DFT results

Compound, Symmetry, System, Functional, Remark, Result, lab value
rhombohedral RuIrSi4, R-3m, "(11-20)-oriented surface, film 3.8 angstroms in thickness", PBEsol, -, work function 4.81 eV, -
rhombohedral InAlPSb, R3m, "(11-20)-oriented surface, film 6.4 angstroms in thickness", r2SCAN, -, ionization energy 5.31 eV, -
orthorhombic GeSc2SeTe3, Imm2, "(010)-oriented surface, film 11.6 angstroms in thickness", PBEsol, -, surface energy 0.32 J/m2, -
rock-salt TaC, Fm-3m, "(110) surface, 4.7 Å film", optB88-vdW, -, work function 4.51 eV, TaC (Fm-3m): work function 4.38 eV
trigonal ordered Hg0.5Zn0.5Se, P3m1, "(11-20)-oriented surface, film 8.3 angstroms in thickness", PBEsol, -, ionization energy 5.63 eV, -
orthorhombic BiCrS2Br2, Pmm2, "freestanding sheet, 2-layer-thick film", r2SCAN, "doubtful: differences from other cells or methods may come from unequal k-meshes, smearings or other settings", density of states within about 0.2 eV of the Fermi level 0.154 states/eV per atom, -
orthorhombic FeCo2Pt, Pmmm, "neutral Co vacancy, 32 atoms per supercell, pure elements as reference", r²SCAN+rVV10, doubtful: it includes the strain energy of another functional's geometry, defect formation energy 1.33 eV, -
orthorhombic Sr2PdO3, Immm, "(010)-oriented surface, film 6.0 angstroms in thickness", PBEsol, -, surface energy 1.20 J/m2, -
monoclinic TaWSe4, C2/m, "freestanding sheet, 1-layer", PBE+D3(BJ), -, cleavage energy 0.60 J/m2, -
GeCSi6, Cm, -, SCAN, -, density of states within about 0.4 eV of the Fermi level 0.046 states/eV per atom, -
Tl3NbSe4, I-43m, "Mo substituting for Nb, 1 in 4", PBE, -, net spin moment of the cell 0.997 μB; largest spin moment on one atom 0.680 μB, -
NiH, -, "(001) film, about 9 Å thick, with V for the outermost Ni", LDA, -, work function 4.51 eV, -
rhombohedral perovskite CsGeBr3, -, -, LDA, doubtful, volume 31.6 Å³/atom, -
Hf2InC MAX phase, -, "neutral In vacancy, 32 atoms per supercell", r2SCAN, -, mean outward shift of the defect site's first shell of neighbours -0.003 Å; largest shift of a host atom 0.028 Å, -
monoclinic SnGe4STe4, Cm, "(010)-oriented surface, film 6.3 angstroms in thickness", LDA, doubtful: it includes the strain energy of another functional's geometry, surface energy 0.47 J/m2, -
monoclinic Na2CO3, -, -, PBEsol, -, calculated band gap 3.75 eV, -